Computed values

YScAl₂N₄ (space group Pmm2) by LAK → hole effective mass (harmonic mean over directions) 0.443 m₀
monoclinic HfO₂, +1.5% biaxial strain in the (100) plane by DFT-PBE (remark: doubtful) → hole effective mass (harmonic mean over directions) 2.646 m₀
InPS2Te2 (space group C2), -2% biaxial strain in the (001) plane by PBE+D3(BJ) → hole effective mass (harmonic mean over directions) 0.663 m₀, elastic strain energy 2.560 meV per atom, mean biaxial stress (tension positive) -0.707 GPa
SnGe₃O₈ (space group P2), -2% uniaxial strain along [001] by DFT-PBEsol (remark: doubtful) → hole effective mass (harmonic mean over directions) 3.526 m₀
CdSnO₃ (space group C2/m) by DFT-PBEsol (remark: doubtful) → hole effective mass (harmonic mean over directions) 2.628 m₀
SnZnSSe (space group P3m1) by DFT-PBE (remark: doubtful) → hole effective mass (harmonic mean over directions) 0.596 m₀
GeSe, sheet, +1.6% uniaxial strain in its plane, at right angles to a shortest lattice vector by DFT-PBEsol (remark: doubtful) → hole effective mass (harmonic mean over directions) 1.678 m₀
Rb₅AgTe₃ (space group P-62m), at 4 GPa by DFT-PBEsol → hole effective mass (harmonic mean over directions) 0.850 m₀
InGaS₂ (space group I222) by DFT-PBE (remark: doubtful: the gap is so narrow that the bands may be inverted) → hole effective mass (harmonic mean over directions) 0.563 m₀
alpha-GeS by rev-vdW-DF2 (remark: doubtful: the k-points may have missed a band edge, or a crossing of bands) → hole effective mass (harmonic mean over directions) 0.527 m₀; vs observed: hole mass 1.59 m_e (orthorhombic layered, along b, 77 K, ARPES)
CaMgCd₂Cl₈ (space group P2/m) by r²SCAN+D3(BJ) (remark: doubtful) → hole effective mass (harmonic mean over directions) 1.603 m₀
Hf2TiO6 (space group P-3m1) by optB88-vdW → hole effective mass (harmonic mean over directions) 0.726 m₀
Ba₃B₂N₄ (space group P2₁2₁2₁), +2.4% biaxial strain in the (001) plane by r²SCAN+D3(BJ) (remark: doubtful) → hole effective mass (harmonic mean over directions) 4.880 m₀
BaSrHf₂O₆ (space group P4/mmm), at 9 GPa by DFT-PBE (remark: doubtful) → hole effective mass (harmonic mean over directions) 1.228 m₀
Sc4In3GaN8 (space group Pm) by DFT-PBEsol → hole effective mass (harmonic mean over directions) 0.521 m₀
CaZn₂O₃ (space group R3), at 5 GPa by DFT-PBEsol (remark: doubtful) → hole effective mass (harmonic mean over directions) 3.765 m₀
Mg₂Cd₂SSeTe₂ (space group Pmm2), +1% biaxial strain in the (001) plane, other dimensions held by DFT (r2SCAN) → hole effective mass (harmonic mean over directions) 0.371 m₀, elastic strain energy 1.610 meV per atom, mean biaxial stress (tension positive) 0.972 GPa
InScZnO₄ (space group R3m), +1% biaxial strain in the (0001) plane by DFT (LDA) (remark: doubtful) → hole effective mass (harmonic mean over directions) 2.139 m₀
Mg₅ZnO₆ (space group C2/m), +1.5% biaxial strain in the (010) plane, other dimensions held by DFT-PBE (remark: doubtful) → hole effective mass (harmonic mean over directions) 1.536 m₀
Sc₂InAl₂N₅ (space group C2/m) by DFT-PBEsol → hole effective mass (harmonic mean over directions) 0.581 m₀
Na₂Ta₂O₃S₃ (space group R3) by DFT-PBE → hole effective mass (harmonic mean over directions) 0.776 m₀
sinoite (Si₂N₂O), +1% uniaxial strain along [001] by MS2 → hole effective mass (harmonic mean over directions) 2.328 m₀
TlInI₂ (space group P4/mmm) by WC (remark: doubtful) → hole effective mass (harmonic mean over directions) 0.247 m₀
Mg₄HgO₅ (space group Immm) by DFT-PBE → hole effective mass (harmonic mean over directions) 2.116 m₀